Calculated properties

We ran PBE on GaP (gallium phosphide) and found that its volume is 20.8 Å³/atom. As measured, it has a volume of 20.24 Å³/atom (diffraction).
We ran r2SCAN on SnWO5 (space group Pm, #6) (remark: doubtful: it includes the strain energy of another functional's geometry) and found that its E_f is -1.94 eV/atom.
We ran mBJ on In2Ga3AlP6 (space group Cm, #8) and found that its calculated band gap is 2.05 eV.
When Pb2Sn2Se3S (space group I4/mmm) is calculated with r2SCAN+rVV10, the volume is 27.4 Å³/atom.
We ran PBEsol on GeSi4C5 (space group I-4m2, #119) (under uniaxial strain of -2.4% in the [110] direction) and found that its average electron effective mass is 0.30 m_0.
When B4 magnesium oxide is calculated with r2SCAN, the volume is 11.8 Å³/atom. In experiments on MgO (Fm-3m), the volume is 9.35 Å³/atom (300 K, diffraction).
We ran r2SCAN on MgHgZn2O4 (space group P3m1) (remark: doubtful: it includes the strain energy of another functional's geometry) and found that its E_f is -1.57 eV/atom.
We ran LDA on Zr2InC MAX phase (under biaxial strain of +2% in the (0001) plane, other dimensions fixed) and found that its calculated band gap is 0.00 eV.
We ran SevenNet-l3i5 (machine-learned potential) on KAg2Cl3 (space group Immm) and found that its lowest q = 0 optical phonon frequency ν_opt (minus sign if imaginary) is -71.37 cm⁻¹.
When LiCaP (space group P-62m) (+2% biaxial strain in the (0001) plane, other dimensions held) is calculated with LDA, the average electron effective mass is 0.35 m_0.
We ran BLYP on SrCaTi2O6 (space group I-42m, #121) (remark: doubtful: it includes the strain energy of another functional's geometry) and found that its E_f is -3.33 eV/atom.
When Pb2HfTiO6 (space group R3m, #160) is calculated with HSE06, the calculated minimum vertical band gap is 4.237 eV.
When GaPSe4 (space group I-4, #82) ((001) in-plane biaxial strain of -1.2%) is calculated with RPBE, the average electron effective mass is 1.26 m_0.
When GeSi5 (space group P2/m, #10) (external pressure of 2 GPa) is calculated with PBEsol, the volume is 20.0 Å³/atom.
We ran revTPSS on V3Ti2Ge3 (space group P6_3/mcm, #193) and found that its magnetization M is 0.35 μ_B/atom.
When Ag2TaNbO6 (space group R3, #146) is calculated with HSE06@PBE, the calculated band gap is 3.65 eV.